Calculated properties

According to r²SCAN+U, monoclinic MnBiF8 (C2/m, #12) has a computed least direct gap of 1.27 eV. According to HSE06, rhombohedral YOF (R-3m) has a computed least direct gap of 6.65 eV, a density of 5.24 g/cm³ and an energy above competing phases of 10 meV/atom. In the lab, it shows a band gap of 7.2 eV (powder) and a density of 5.23 g/cm³ (rhombohedral, powder, X-ray density, X-ray diffraction). At the HSEsol level, Sr3AsS2 (P-62m) shows a computed least direct gap of 1.36 eV, a density of 3.98 g/cm³ and an energy above competing phases of 131 meV/atom. At the HSE06 level, AgI2 (R-3m) shows a computed least direct gap of 1.14 eV. At the PBE level, NaMnO2 (Pmmn) shows a computed least direct gap of 1.46 eV. At the HSE06 level, RbNi3O4 (P4/mmm) shows a computed least direct gap of 2.24 eV. At the r²SCAN+U level, orthorhombic TiCoF8 (Imm2, #44) shows a computed least direct gap of 1.88 eV. According to HSE06, tetragonal CdRbAs (P4/nmm, #129) has a computed least direct gap of 0.81 eV. According to HSEsol, monoclinic Al2LiRbSe4 (P2_1/m, #11) has a computed least direct gap of 2.90 eV, a density of 3.69 g/cm³ and an energy above competing phases of 43 meV/atom. At the PBE level, orthorhombic VRhCl6 (Fdd2, #43) shows a computed least direct gap of 0.24 eV. According to r²SCANh, triclinic YPb2F7 (P1, #1) has a computed least direct gap of 5.72 eV, a density of 7.31 g/cm³ and an energy above competing phases of -1 meV/atom. At the HSE06 level, rhombohedral ZnSr3S4 (R3m, #160) shows a computed least direct gap of 2.20 eV. According to HSE06, tetragonal BiCaO2Cl (I4mm, #107) has a computed least direct gap of 3.64 eV. At the r²SCAN+U level, orthorhombic V2LiO4 (Imma, #74) shows a computed least direct gap of 0.21 eV. According to HSE06+D3, trigonal Bi2Ag2CaBa (P-3m1, #164) has a computed least direct gap of 0.19 eV and a density of 8.17 g/cm³. At the HSE06 level, tetragonal Be2SrN2 (P4/mbm, #127) shows a computed least direct gap of 1.92 eV.